First-principles data

* HgSn4Se8 [R-3m]: r2SCAN+rVV10 volume 27 Å³/atom
* Nb2PtGa3 intermetallic [P6_3/mmc]: r2SCAN volume 15 Å³/atom
* calcium rhodium iridium phosphide CaRhIrP2 [P3_221]: r2SCAN volume 18 Å³/atom
* nickel chromium telluride NiCr2Te2 [Ibam]: r2SCAN+rVV10 volume 21 Å³/atom
* K4P2O6·4H2O [Cc]: r2SCAN volume 12 Å³/atom; vs experiment: volume = 12.09 Å³/atom (100 K, diffraction)
* LaScCu4 intermetallic [P6/mmm]: r2SCAN volume 18 Å³/atom
* cesium barium tantalum chloride CsBaTa6Cl18 [P-31c]: r2SCAN+rVV10 volume 25 Å³/atom
* manganese zirconium iodide MnZr6I12 [R-3]: r2SCAN+rVV10 volume 34 Å³/atom
* Sr4Pt [Pm-3m]: r2SCAN volume 44 Å³/atom
* sodium manganese chloride NaMn2Cl5 [Cmcm]: r2SCAN+U+rVV10 volume 28 Å³/atom
* strontium lanthanum antimonide Sr2LaSb2 [P-3m1]: r2SCAN+rVV10 volume 37 Å³/atom
* C48H20Cl4 [P-1]: r2SCAN+rVV10 volume 10 Å³/atom; vs experiment: volume = 10.75 Å³/atom (200 K, diffraction)
* C10H6AgNO2 [P-1]: r2SCAN+rVV10 volume 10 Å³/atom
* Ag1 Ge1 S7 Y3 [P6_3]: r2SCAN volume 21 Å³/atom
* cerium magnesium nickel arsenide CeMgNi2As2 [P-3m1]: r2SCAN volume 17 Å³/atom
* ZrAu4Al3 [R-3m]: r2SCAN volume 17 Å³/atom
* rubidium lead bismuth antimonide Rb2Pb2BiSb [P3m1]: r2SCAN+rVV10 volume 41 Å³/atom
* TaV2Au2 intermetallic [I4/mmm]: r2SCAN volume 16 Å³/atom
* Sm2Ru3Sn5 [I-43m]: r2SCAN volume 21 Å³/atom
* barium palladium platinum antimonide Ba2PdPt3Sb4 [P-4m2]: r2SCAN volume 24 Å³/atom
* indium aluminum fluoride In2AlF5 [C2/c]: r2SCAN+rVV10 volume 15 Å³/atom
* Ca2ZnSb2 [Pnma]: r2SCAN+rVV10 volume 28 Å³/atom
* Ni3RhAl4 intermetallic [P4/mmm]: r2SCAN volume 12 Å³/atom
* mercury indium iodide Hg3In4I4 [P-1]: r2SCAN+rVV10 volume 34 Å³/atom
* MnCuAl2 intermetallic [P4/mmm]: r2SCAN volume 13 Å³/atom
* C20H16N14Ni [P-1]: r2SCAN+rVV10 volume 10 Å³/atom
* C6H9N2O5P [Cc]: r2SCAN+rVV10 volume 9 Å³/atom; vs experiment: volume = 9.93 Å³/atom (293 K, diffraction)
* Cr2 Fe1 N1 O10 [C2/m]: r2SCAN+U+rVV10 volume 12 Å³/atom
* La3YAu4 intermetallic [P4/mmm]: r2SCAN volume 26 Å³/atom
* Sc4C2SbSe [P-6m2]: r2SCAN volume 17 Å³/atom
* MoSb4O12 [I4/mmm]: r2SCAN+U volume 13 Å³/atom
* LaCu6Ga4 [P-6m2]: r2SCAN volume 15 Å³/atom